Crystal & Symmetry & Theory & Remark & Computed band gap [eV] & expt. \\
\hline
delafossite silver aluminate & R-3m & TASK & - & 2.4 & band gap 3.2 eV (3-layer polytype, powder, diffuse reflectance) \\
CaLa(O2)2F & Pnma & HSE06 & - & 5.0 & - \\
Bi2HfO4S & P21/c & r2SCAN+rVV10 & - & 1.5 & - \\
CaInGaO4 & Pnma & r2SCAN & - & 3.2 & - \\
Nd2ScInO6 & P31m & HSE06 & 4f levels left out & 4.2 & - \\
ScS2 & C2/m & HSE06 & - & 1.5 & - \\
AuScS2 & R-3m & HSE06 & - & 2.1 & - \\
Os3Al2Ge2Si & P-4n2 & HSE06 & - & 1.3 & - \\
Ag2Co2In(PO4)3 & C2/c & r2SCAN+U & - & 2.0 & - \\
ScRu2Si2 & I4/mmm & r2SCAN & - & 0.0 & - \\
Ho3O3(AsO4) & C2/m & r2SCAN & 4f levels left out & 4.5 & - \\
Tl2Zn3Te4 & Ibam & HSE06 & - & 0.9 & - \\
Cs2CdGeI6 & Fm-3m & HSE06 & - & 1.2 & - \\
Li6TaTe4I3 & R3 & r2SCAN & - & 2.2 & - \\
Lu2O2(O2) & Fmmm & HSE06 & - & 4.5 & - \\
TlGe2PTe4 & R3m & HSE06 & - & 0.5 & - \\
BaCaCd2Sn2P4 & R3m & r2SCANh & - & 0.6 & - \\
Cu2Ti3Nb2O12 & P-1 & HSE06 & - & 2.0 & - \\
CsNb3O8 & Cmcm & HSE06 & - & 4.1 & - \\
Na2Li4Lu4O9 & C2/m & HSE06 & - & 4.7 & - \\
BaTa8O12 & R-3 & r2SCAN & - & 0.0 & - \\
Ag2GeS3 & Cmc21 & HSE06 & - & 1.6 & band gap 1.98 eV (optical absorption edge) \\
LaSb3Te7Se2 & C2221 & HSE06 & - & 1.2 & - \\
(SF3)(BF4) (trifluorosulfonium tetrafluoroborate) & P213 & HSE06 & - & 7.7 & - \\
InGeTe3 & P-31m & HSE06 & - & 1.1 & - \\
Ca2GeSe3 & Immm & r2SCAN+rVV10 & - & 1.6 & - \\
BaIn2Se2 & R-3m & HSE06 & - & 1.2 & - \\
BaZrN2 & P4/nmm & r2SCAN & - & 1.5 & band gap 1.97 eV (polycrystal, optical absorption edge) \\
MgSiF6 (magnesium hexafluorosilicate) & P312 & DD-r2SCANH & - & 14.7 & - \\
BNH & P21/c & r2SCAN+rVV10 & - & 4.5 & - \\
NaMg3NbAs4 & P-43m & HSE06 & - & 1.9 & - \\
RbAlTe2 & I4/mcm & DD-RSH-CAM with spin-orbit coupling & - & 2.8 & - \\